Simulation summary

1. orthorhombic Li3FeN2 (Ibam): DFT (r2SCAN) mass density 3.16 g cm⁻³, signed distance to the hull of all other phases (positive above) -85 meV/atom, E_coh 3.73 eV per atom
2. Dy(OH)3 (P63/m): DFT (r2SCAN) (remark: 4f moments left out) net spin moment 0.00 μ_B/atom
3. monoclinic Ce2Ti3Si4 (P2_1/c): DFT-PBE E_f -0.74 eV per atom
4. monoclinic LiNi2FeO4 (P2/m): hybrid DFT (HSE06) E_f -1.67 eV per atom
5. barite-type BaMnO4: DFT (r2SCAN) mass density 4.71 g cm⁻³, signed distance to the hull of all other phases (positive above) 31 meV/atom, E_coh 4.95 eV per atom, total DOS at the Fermi energy 0.45 per eV per atom [experiment: density = 4.85 g/cm³ (298 K)]
6. C14 Laves phase TiFe2 (P63/mmc), transition: Curie: PBE force theorem, mean field T_C (MFA, magnetic force theorem) 1198 K
7. monoclinic KAgFe2Te4 (P2): DFT (r2SCAN) calculated energy band gap 0.58 eV
8. tetragonal SrZn2 (P4_2/mmc): DFT (r2SCAN) average volume per atom 25.2 A^3/atom [experiment: SrZn2 (Imma): volume = 24.28 Å³/atom (diffraction)]